First-principles data

Formula & Symmetry & Case & Functional & Result & experiment \\
\hline
Br$_3$P & P6$_3$ & - & HSE06@PBE & theoretical smallest direct gap 4.063 eV & - \\
MoSeTe & P-6m2 & - & HSE06 hybrid DFT & theoretical smallest direct gap 1.056 eV & - \\
Cd$_3$S$_5$SeZn$_3$ & P3m1 & uniaxial [11-20] strain of +2% & HSE06@PBE & theoretical smallest direct gap 2.160 eV & - \\
CdO$_2$Zn & Cm & +1.5% biaxial strain parallel to (001) & r2SCAN0 & theoretical smallest direct gap 2.433 eV & - \\
MgSSe$_3$Zn$_3$ & Pm & -1% biaxial strain parallel to (001) & PBE0@PBE & theoretical smallest direct gap 3.366 eV & - \\
wurtzite ZnTe & P63mc & - & GW (G0W0@PBE) & theoretical smallest direct gap 1.960 eV & ZnTe (P63mc): band gap 2.3 eV (nanostructure, micro-photoluminescence of single nanowires at room temperature) \\
BrClCoH$_4$O$_2$ & Cm & AFM, alternating (110) planes & HSE06 hybrid DFT & theoretical smallest direct gap 4.213 eV; largest spin moment on one atom 2.706 μB & - \\
GeSi3 & P21/m & at 3 GPa & GW (G0W0@PBE) & theoretical smallest direct gap 0.720 eV & - \\
SSe$_3$TeZn$_5$ & Imm2 & - & DFT-LDA & theoretical smallest direct gap 1.120 eV & - \\
Na2TaNbO6 & R3 & - & PBE0@PBE & theoretical smallest direct gap 5.247 eV & - \\
Ge$_3$N$_8$SiSn$_2$ & C2 & +1.2% biaxial strain parallel to (001) & PBE0@PBE & theoretical smallest direct gap 3.004 eV & - \\
GeMg$_4$O$_8$Si & P3m1 & - & HSE06@PBE & theoretical smallest direct gap 5.913 eV & - \\